[PBEsol] ZrNbRu2(110) (space group Fm-3m), slab thickness = 6.7 Å: surface energy σ = 2.20 J m-2
[r2SCAN] NiAs-type palladium monotelluride: a-axis length = 4.182 angstrom, unit-cell edge length c = 5.740 angstrom; vs expt.: a = 4.152, c = 5.672 Å (diffraction)
[r2SCAN] Y2Pt4InAl(10-10) (space group P-3m1), slab thickness = 3.8 Å: surface energy σ = 1.84 J m-2
[AM05] Al2PAs (space group P1), neutral V_{P} defect (site 3 of 4), 32-atom supercell, referenced to the pure elements (remark: doubtful: it includes the strain energy of another functional's geometry): formation energy = 3.87 eV
[r2SCAN] PdAsS (space group P213), Te_{S} defect, 1/8 substitution: density of states N(E) averaged over approximately EF ± 0.4 eV = 0.407 states/eV per atom
[HSE03] Y4Au5In(110) (space group P4/mmm), slab thickness = 7.5 Å: calculated VBM–CBM gap = 0.00 eV
[r2SCAN] CsLiCdO2 (space group C2/m): calculated largest spacing between adjacent energy levels near the Fermi level = 2.032 eV, calculated ε(lowest unoccupied) − ε(highest occupied) = 2.032 eV
[DD-r2SCANH] SrSc2TiO6 (space group Pmn21), neutral H_{i} defect, 40-site supercell: calculated ε(lowest unoccupied) − ε(highest occupied) = 2.972 eV, total magnetic moment per cell = 1 μ_B, largest local spin magnetic moment μ_spin = 0.726 μ_B